Q: What does revPBE give for hexagonal TiB2?
A: The bulk modulus is 245 GPa.
As measured, it has a bulk modulus of 251 GPa (298 K, adiabatic).

Task: estimate the PBEsol result for ZrB12 (space group Fm-3m).
Answer: bulk modulus 241 GPa
Experiment gives it a bulk modulus of 234 GPa (from elastic constants measured at low temperature).